Calculated properties

formula  space group  functional  E_f [eV atom⁻¹]  observed
crednerite (CuMnO2)  -  r2SCAN+U  -1.50  -
Cl6K3Tb  R3  r2SCAN  -2.44  -
Ir2Mg2Sr  I4/mmm  r2SCAN  -0.29  -
ordered SrMg1.5Zn0.5  P63/mmc  r2SCAN  -0.12  -
CsCl-type PtSc  -  r2SCAN  -1.32  formation enthalpy -209.6 kJ/mol, or -1.086 eV/atom
ordered PbTe0.8Se0.2  R-3m  r2SCAN+rVV10  -0.52  -
AsBr3Hg3  P-3m1  HSE06+D3  -0.39  -
NaNH2  Pmmn  r2SCAN+D3  -0.45  NaNH2 (Fddd): formation enthalpy -123.8 kJ/mol (298.15 K)
AlBaF6K  P3m1  r2SCAN  -3.87  -
PbHgMo2S4  P3m1  r2SCAN  -0.68  -
SrNbO3  Pnma  r2SCAN  -3.10  -
CsInSiS4  I-4  r2SCAN+rVV10  -1.03  -
KLaLi2Sb2  P-3m1  r2SCAN+rVV10  -0.98  -
AsCsSr  Pnma  HSE06+D3  -0.97  -
AlAsO6Sn  P312  HSE06  -1.91  -
LaGeSb  Cmcm  r2SCAN+rVV10  -0.95  -
ordered Na0.5Li0.5BeF3  C2/c  r2SCAN+rVV10  -3.40  -
B2N  I-4m2  r2SCAN  -0.20  -
Al2O2Se  Cmc21  r2SCAN+rVV10  -2.48  -
BaI4  P21  r2SCAN+rVV10  -1.23  -
MnPtGe  P-62m  r2SCAN  -0.46  -
Ti3Ru2Ir  P-3m1  r2SCAN  -0.87  -
CuMgNaTe2  P3m1  r2SCAN+rVV10  -0.75  -
NaSnN  P63mc  rev-vdW-DF2  -0.16  -
LuNbO6Ti  R3  HSE06  -3.10  -
B3Ir4Zn  Pmmm  PBEsol  -0.20  -
GePtS  Pca21  r2SCAN  -0.68  -
Li2BaCu  P-6m2  r2SCAN  -0.02  -
Br2Hf  P-3m1  rev-vdW-DF2  -1.06  -
Sr5Ca4C9S3  P21  BEEF-vdW  -0.70  -
HfN3Zr2  Immm  r2SCAN  -1.92  -
Ba4O12ThTi3  R3m  PBEsol  -3.23  -